Computed values

| formula | space group | case | method | remark | result | experiment |
|---|---|---|---|---|---|---|
| ordered AlAs0.2Sb0.5P0.3 | Pm | - | GGA-PBE | doubtful: it includes the strain energy of another functional's geometry | excess enthalpy over a mechanical mixture of R3m Al5AsSb4 and R3m Al5AsP4 34.45 meV per atom | - |
| Zn2CdSb2P4 | P-42m | - | GGA-PBE | - | calculated density 4.497 g cm⁻³; mean NN distance 2.603 Å; cell length a 6.018 Å; c-axis length 6.226 Å; average distance between Zn and its 4 nearest neighbours 2.566 Å; average distance between Cd and its 4 nearest neighbours 2.750 Å | - |
| ThTe2I2 | C2/m | sheet, 3 layers | GGA-PBEsol | - | ionization potential (IP) 5.4 eV | - |
| YSc2In2N5 | Cm | point defect Va_Sc[0] (site 2 of 2), 30-site supercell | GGA-PBE | doubtful: the moment doesn't fit the electron count, so bands are partly filled on this k-mesh | M_tot per cell 1.652 μ_B; max. atomic spin moment ms 0.109 μ_B | - |
| Hf2Se3Te | Cm | - | optB88-vdW | - | calculated energy gap 0.0 eV | - |
| ordered Cs0.5Li0.5Br0.25Cl0.75 | P-4m2 | - | GGA-PBEsol | doubtful: the cell and its end members may not have kept one structure | excess enthalpy over a mechanical mixture of P4/nmm CsLiBr2 and P4/nmm CsLiCl2 9.119 meV per atom | - |
| Rb3PtO2 | P4_2/mnm | - | GGA-PBE | without LO-TO splitting | maximum zone-center phonon frequency (no LO-TO splitting) 649 cm-1 | - |
| HfTiN(010) slab | Cmmm | 11.2 Å thick | MACE-MPA-0 (machine-learned potential) | - | surface energy σ 2.3 J/m2 | - |
| Fe4Co6Mn5Ni | Fmmm | - | PET-OMat-S (machine-learned potential) | - | polycrystalline transverse sound velocity 3.463 km s⁻¹; Debye temperature from elastic wave velocities 512.4 K | - |
| HfZrNbN3 | P21/m | - | MACE-MPA-0 (machine-learned potential) | - | B0 266 GPa | - |
| MgSn3O4 | I4mm | sheet, 1-layer | vdW-DF-C09 | doubtful | conduction band minimum below the vacuum level 2.3 eV | - |
| HfGeSi4N8 | R3m | - | GGA-PBEsol | - | average electron effective mass 0.36 mₑ | - |
| Bi2InSbTe6 | - | sheet | PW91 | - | calculated maximum bandgap in the neighbourhood of the Fermi energy 0.384 eV; calculated E_LUMO − E_HOMO 0.384 eV | - |
| ordered Sn0.25Si0.25Ge0.5 | P3m1 | point defect P_Ge (site 5 of 6), 16.7% P substitution | GGA-PBEsol | - | cell length a 4.150 Å; c-axis length 19.78 Å; average distance from the impurity site to the 4 nearest atoms 2.474 Å; change in average atomic volume -1.144 % | - |
| Al2Rh | P4/mmm | point defect Va_Rh[0], 24-site supercell | GGA-PBE | - | D(E) averaged from about 0.4 eV below to about 0.4 eV above EF 0.403 states/eV per atom | - |
| berlinite-type GaPO4 | - | - | LAK | - | calculated energy gap 5.0 eV | band gap 7.1 eV |
| NiAs-type SnCu | P63/mmc | (10-10) surface, 10.7 Å film | r²SCAN | doubtful | D(E) averaged from about 0.2 eV below to about 0.2 eV above EF 0.454 states/eV per atom | - |
| ordered Ta0.5Nb0.5C(110) slab | P4/mmm | 8.9 Å thick | r²SCAN+D3(BJ) | doubtful | D(E) averaged from about 0.2 eV below to about 0.2 eV above EF 0.386 states/eV per atom | - |
| GaAl2P2As | P3m1 | point defect Pb_Al (next to 3 As and 1 P), on 1 of 8 sublattice sites | SevenNet-l3i5 (machine-learned potential) | - | energy of substitution 1.9 eV | - |
| ordered Ga0.75Al0.25As0.5P0.5 | P1 | point defect Ge_Ga (site 3 of 3), on 1 of 12 sublattice sites | r²SCAN+rVV10 | doubtful: it includes the strain energy of another functional's geometry | energy of substitution 1.9 eV | - |
| brannerite-type CdV2O6(010) slab | - | 5.3 Å thick | GGA-PBEsol | - | mean NN distance 1.752 Å; film thickness measured between the outermost atomic centers 5.157 Å; shortest nearest-neighbor distance 1.632 Å | - |
| rutile TiO2(001) slab | P4_2/mnm | 7.3 Å thick | Buckingham (force field) | - | surface energy σ 2.4 J/m2 | TiO2 (rutile, P42/mnm): mean surface energy 2.2 J/m² (surface enthalpy) |
| Ga4PN2As | Amm2 | - | DFT-LDA | doubtful: it includes the strain energy of another functional's geometry | excess enthalpy over a mechanical mixture of Amm2 Ga4P3As and Amm2 Ga4N3As 72.59 meV per atom | - |
| Nb2C(10-10) slab | P-3m1 | 16.3 Å thick | GGA-PBE | - | surface energy σ 3.0 J/m2 | - |